Simulation summary

Calculations on K4BeAs2 [R-3m] with WC yield a computed max. energy gap near EF of 0.884 eV and a computed HOMO-LUMO gap of 0.884 eV.
With HSE12, we obtain for Cs₃RbAg₂Bi₂ [Pm] a computed max. energy gap near EF of 1.539 eV and a computed HOMO-LUMO gap of 1.539 eV.
With PBEsol+SOC, we obtain for CuSiO₃ [Pmma] (remark: not the ground state) a computed max. energy gap near EF of 1.591 eV and a computed HOMO-LUMO gap of 0.313 eV. In the lab, CuSiO3 (dehydrated dioptase, R-3) shows a band gap of 3.52 eV (powder, 300 K, UV-VIS reflectance).
With HSEsol, we obtain for Rh_Ir in Rb₃IrO₄ [I4/mmm] (on 1 of 4 sublattice sites) (remark: doubtful) a computed max. energy gap near EF of 1.048 eV.